Mg2Zn3SSe4 (space group R3m), +3% biaxial strain in the (10-10) plane
functional: r2SCAN meta-GGA
lattice constant c: 51.27 angstrom
ρ: 4.072 g/cc
mean nearest-neighbour distance: 2.468 angstrom
shortest Zn nearest-neighbour distance: 2.366 angstrom
largest Zn–ligand distance in the first coordination shell: 2.505 angstrom
strain perpendicular to the (101̄0) plane: -2.495 %

YCo5 (space group P6/mmm), +2% uniaxial strain along [11-20]
functional: DFT (PBEsol)
lattice constant c: 3.874 angstrom
ρ: 8.047 g/cc
mean nearest-neighbour distance: 2.449 angstrom
shortest Co nearest-neighbour distance: 2.365 angstrom
largest Co–ligand distance in the first coordination shell: 2.463 angstrom
strain averaged over the two transverse directions: -0.630 %
measured: unstrained YCo5 (CaCu5 type, P6/mmm): a = 4.928, c = 3.992 Å, density = 7.618 g/cm³ (X-ray density)

VF₄ (space group P2₁/c), collinear AFM, moments changing sign from one (001) plane to the next
functional: r²SCAN+D3(BJ)
lattice constant c: 5.339 angstrom
ρ: 3.466 g/cc
mean nearest-neighbour distance: 1.812 angstrom
measured: VF4 (P21/c): density = 3.15 g/cm³ (293 K, pyknometry)

Ti₃TaAl₂C₂ (space group P3m1), +1.5% equibiaxial strain in (101̄0)
functional: r2SCAN meta-GGA
lattice constant c: 14.01 angstrom
ρ: 5.853 g/cc
mean nearest-neighbour distance: 2.314 angstrom
shortest Ti nearest-neighbour distance: 2.099 angstrom
largest Ti–ligand distance in the first coordination shell: 2.130 angstrom
strain perpendicular to the (101̄0) plane: -0.637 %

RuIn₃ (space group P4₂/mnm), uniaxial [100] strain of -0.5%
functional: HSE06 hybrid DFT
lattice constant c: 7.283 angstrom
ρ: 8.309 g/cc
mean nearest-neighbour distance: 2.661 angstrom
shortest In nearest-neighbour distance: 2.640 angstrom
largest In–ligand distance in the first coordination shell: 2.781 angstrom
strain averaged over the two transverse directions: 0.152 %
measured: unstrained RuIn3 (P42/mnm): a = 7.003, c = 7.247 Å (diffraction)

Sc₃FeGa₃Ge₂ (space group P6̄2m), -2% equibiaxial strain in (101̄0)
functional: r2SCAN meta-GGA
lattice constant c: 3.880 angstrom
ρ: 6.128 g/cc
mean nearest-neighbour distance: 2.555 angstrom
shortest Ga nearest-neighbour distance: 2.467 angstrom
largest Ga–ligand distance in the first coordination shell: 2.699 angstrom
strain perpendicular to the (101̄0) plane: 1.368 %

Cu2HgSnTe4 (space group I-42m), +1.5% biaxial strain in the (100) plane
functional: r2SCAN meta-GGA
lattice constant c: 12.55 angstrom
ρ: 6.485 g/cc
mean nearest-neighbour distance: 2.653 angstrom
shortest Cu nearest-neighbour distance: 2.591 angstrom
largest Cu–ligand distance in the first coordination shell: 2.592 angstrom
strain perpendicular to the (100) plane: -1.865 %
measured: unstrained Cu2HgSnTe4 (tetragonal, I-42m): c = 12.263 Å, density = 6.66 g/cm³ (directly measured density)

AuMnO₂ (space group R3̄m)
functional: r2SCAN meta-GGA
remark: doubtful
lattice constant c: 18.26 angstrom

Sr₂TaO₄ (space group I4/mmm), uniaxial [100] strain of -1.5%
functional: r2SCAN meta-GGA
lattice constant c: 12.71 angstrom
ρ: 6.872 g/cc
mean nearest-neighbour distance: 2.138 angstrom
shortest O nearest-neighbour distance: 1.982 angstrom
largest O–ligand distance in the first coordination shell: 2.058 angstrom
strain averaged over the two transverse directions: 0.310 %

NaH₆PO₆ (space group P2₁2₁2₁), external pressure of 5 GPa
functional: r2SCAN meta-GGA
remark: doubtful: two programs disagree under PBEsol
lattice constant c: 11.22 angstrom
measured: NaH6PO6 (P212121): a = 6.606, b = 7.275, c = 11.384 Å (diffraction, on the paper's own axes)

Pt3AuPd2Cu6 (space group I4mm), +3% biaxial strain in the (100) plane
functional: r2SCAN meta-GGA
lattice constant c: 21.35 angstrom
ρ: 13.73 g/cc
mean nearest-neighbour distance: 2.600 angstrom
shortest Cu nearest-neighbour distance: 2.591 angstrom
largest Cu–ligand distance in the first coordination shell: 2.796 angstrom
strain perpendicular to the (100) plane: -3.768 %

In4BAs3Sb2 (space group R3m), +1.5% biaxial strain in the (11-20) plane
functional: r2SCAN meta-GGA
lattice constant c: 53.71 angstrom
ρ: 5.503 g/cc
mean nearest-neighbour distance: 2.562 angstrom
shortest Sb nearest-neighbour distance: 2.300 angstrom
largest Sb–ligand distance in the first coordination shell: 2.881 angstrom
strain perpendicular to the (112̄0) plane: -1.105 %